wurtzite MnO
functional: r2SCAN+U, at 300 K with vibrations
V(300 K) from r2SCAN+U including phonons: 13.36 Å^3/atom
measured: volume = 13.26 Å³/atom (diffraction)

MgNiO2 (space group R-3m)
functional: r2SCAN+U, at 300 K with vibrations
V(300 K) from r2SCAN+U including phonons: 9.35 Å^3/atom

SrMnCl4 (space group I41/a, no. 88)
functional: r2SCAN+U, at 300 K with vibrations
V(300 K) from r2SCAN+U including phonons: 26.86 Å^3/atom

NaNiInF6 (space group P312, no. 149)
functional: r2SCAN+U, at 300 K with vibrations
V(300 K) from r2SCAN+U including phonons: 13.75 Å^3/atom